Calculated properties

Within r2SCAN meta-GGA, Zr2CoNi (space group P-1, No. 2) is found to have an average volume per atom of 16.2 A^3/atom.
Within r2SCAN meta-GGA, Mg4Pt2InSi (space group P-6m2, No. 187) is found to have a single-crystal elastic constant C11 of 197 GPa, a single-crystal elastic constant C12 of 111 GPa, a single-crystal elastic constant C13 of 30.8 GPa, a single-crystal elastic constant C33 of 165 GPa and a single-crystal elastic constant C44 of 46.8 GPa.
Within r2SCAN meta-GGA, Pr2Rh3Ge (space group R-3m) is found to have a single-crystal elastic constant C11 of 217 GPa, a single-crystal elastic constant C12 of 73.4 GPa, a single-crystal elastic constant C13 of 100 GPa, a single-crystal elastic constant C33 of 256 GPa, a single-crystal elastic constant C44 of 20.4 GPa and a single-crystal elastic constant C14 of -0.2 GPa.
Within r2SCAN meta-GGA, LaScO3 (space group I4/mcm) is found to have a nearest-neighbour Sc–O distance of 2.04 angstrom and a nearest-neighbour La–O distance of 2.49 angstrom.
Within r2SCAN meta-GGA, NaBa3BiO6 (space group R-3c) is found to have a size of the Ba NMR quadrupolar coupling C_Q of 55.9 MHz, a highest nuclear quadrupole resonance frequency of barium of 29.5 MHz, a V_zz at the Bi nucleus of -1.07 ×10²¹ V/m², a η_Q(Bi) of 0.00, a size of the Bi NMR quadrupolar coupling C_Q of 10.9 MHz and a highest nuclear quadrupole resonance frequency of bismuth of 1.82 MHz.
PbFe3O(PO4)3 (space group P21/m, No. 11) was studied in HSE06 hybrid DFT, where its theoretical smallest valence-to-conduction band separation at the same k-point equals 3.30 eV and its theoretical band gap in the presence of spin-orbit coupling equals 3.13 eV.
InGa7As8 (space group F-43m) was studied in r2SCAN meta-GGA, where its V_zz at the In nucleus equals 0.00 ×10²¹ V/m².
Within r2SCAN meta-GGA, Zn3Ga4 (space group R-3, No. 148) is found to have an average QTAIM charge of Zn of 0.06 e and an average QTAIM charge of Ga of -0.05 e.
Li2O2 (space group Cmce) was studied in HSE06 hybrid DFT, where its theoretical smallest valence-to-conduction band separation at the same k-point equals 5.82 eV and its theoretical band gap in the presence of spin-orbit coupling equals 5.28 eV. In the lab, Li2O2 (P63/mmc) shows an optical gap of 3.0 eV (powder, 295 K, UV/Vis diffuse reflectance).
Within r2SCAN meta-GGA, Ti4Sn2N (space group I4/mmm, No. 139) is found to have an average Bader volume of Ti of 11.6 Å³, an average Bader volume of Sn of 30.8 Å³ and an average Bader volume of N of 11.2 Å³.
Cd4TeSe3 (space group Pmm2, No. 25) was studied in r2SCAN+rVV10, where its 4d-projected electron count per Cd site in the occupied bands equals 10, its VBM-referenced center of mass of the occupied Cd 4d partial DOS equals -8.15 eV, its 5s-projected electron count per Te site in the occupied bands equals 1.9, its VBM-referenced center of mass of the occupied Te 5s partial DOS equals -10.67 eV, its 5p-projected electron count per Te site in the occupied bands equals 5.1 and its VBM-referenced center of mass of the occupied Te 5p partial DOS equals -1.83 eV.
Zr4PdGa (space group I422) was studied in r2SCAN meta-GGA, where its Zr 4d partial density of states at the Fermi level per eV per Zr atom equals 1.20, its Pd 4d partial density of states at the Fermi level per eV per Pd atom equals 0.24, its Ga 4s partial density of states at the Fermi level per eV per Ga atom equals 0.028 and its Ga 4p partial density of states at the Fermi level per eV per Ga atom equals 0.31.
Mn3Ge (space group Pmmn) was studied in r2SCAN meta-GGA, where its average Bader volume of Mn equals 12.3 Å³ and its average Bader volume of Ge equals 17.6 Å³.
clinopyroxene cobalt metagermanate was studied in r2SCAN+U, where its single-crystal elastic constant C44 equals 68.4 GPa, its single-crystal elastic constant C55 equals 59.4 GPa, its single-crystal elastic constant C66 equals 54.8 GPa, its single-crystal elastic constant C15 equals 25.1 GPa, its single-crystal elastic constant C25 equals 24.9 GPa and its single-crystal elastic constant C35 equals 13.0 GPa.
CaNiIn (space group Pnma) was studied in r2SCAN meta-GGA, where its heat of formation equals -0.33 eV per atom.
Within r2SCAN+rVV10, C8H6BrN3S (space group P21/c, No. 14) is found to have a 3p-projected electron count per S site in the occupied bands of 3.9, a VBM-referenced center of mass of the occupied S 3p partial DOS of -3.96 eV, a 4p-projected electron count per Br site in the occupied bands of 5.0 and a VBM-referenced center of mass of the occupied Br 4p partial DOS of -3.08 eV.
Within r2SCAN+rVV10, Sr3Al2As4 (space group Pnnm, No. 58) is found to have an electron mass parallel to the c-axis of 0.13 mₑ, an effective electron mass in the a direction of 1.6 mₑ and an electron m* (∥ b) of 1.7 mₑ.
Within r2SCAN+rVV10 shifted to the HSE06 gap, KIn2PuBr6 (space group R3, No. 146) is found to have an E_onset (direct absorption, α = 1/μm) of 3.18 eV, a theoretical absorption onset energy minus bandgap of 0.31 eV, an E_onset (direct absorption, α = 10/μm) of 5.02 eV, a direct absorption coefficient at 589 nm of 0.00 per μm and a η_max of an ideal 0.5 μm thick solar cell (direct transitions only) of 1.7 %.
Within r2SCAN meta-GGA, LiCuF6 (space group C2/c, No. 15) is found to have a hole eff. mass (5° from ab-plane normal) of 10 mₑ, a hole effective mass along b of 13 mₑ and a hole effective mass at 5° from the a axis of 32 mₑ.
Ti3PdN (space group Pm-3m) was studied in r2SCAN meta-GGA, where its 3d-projected electron count per Ti site in the occupied bands equals 2.7, its occupied Ti 3d band center relative to the Fermi level equals -2.09 eV, its 4d-projected electron count per Pd site in the occupied bands equals 9.2, its occupied Pd 4d band center relative to the Fermi level equals -3.49 eV, its 2p-projected electron count per N site in the occupied bands equals 4.2 and its occupied N 2p band center relative to the Fermi level equals -5.55 eV.
X2-scandium monosilicate was studied in r2SCAN meta-GGA, where its average Bader volume of Sc equals 8.8 Å³, its average Bader volume of Si equals 2.7 Å³ and its average Bader volume of O equals 14.7 Å³.
FeSn2O2Cl2 (space group C2/m) was studied in r2SCAN+U+rVV10 shifted to the HSE06 gap, where its refractive index at 589 nm nearly normal to the ab plane equals 2.23, its refractive index n_b at 589 nm equals 2.35 and its real part of the refractive index at 589 nm with the electric field 6° off the a axis equals 2.47.
HfCrIn5 (space group P4/mmm, No. 123) was studied in r2SCAN meta-GGA, where its average Bader volume of Hf equals 18.2 Å³, its average Bader volume of Cr equals 14.5 Å³ and its average Bader volume of In equals 24.7 Å³.
Cs3AgPb4 (space group Pmmn, No. 59) was studied in r2SCAN meta-GGA, where its average Bader volume of Cs equals 45.0 Å³, its average Bader volume of Ag equals 30.8 Å³ and its average Bader volume of Pb equals 48.6 Å³.